With DFT-LDA, we obtain for Hg₂U (P6/mmm, hexagonal) an average volume per atom of 21 Å³/atom. Measurements on Hg2U (P6/mmm) find a volume of 23.00 Å³/atom (diffraction).
With GGA-PBEsol, we obtain for Pd₆YSb (P4/mmm, tetragonal) an average volume per atom of 16 Å³/atom.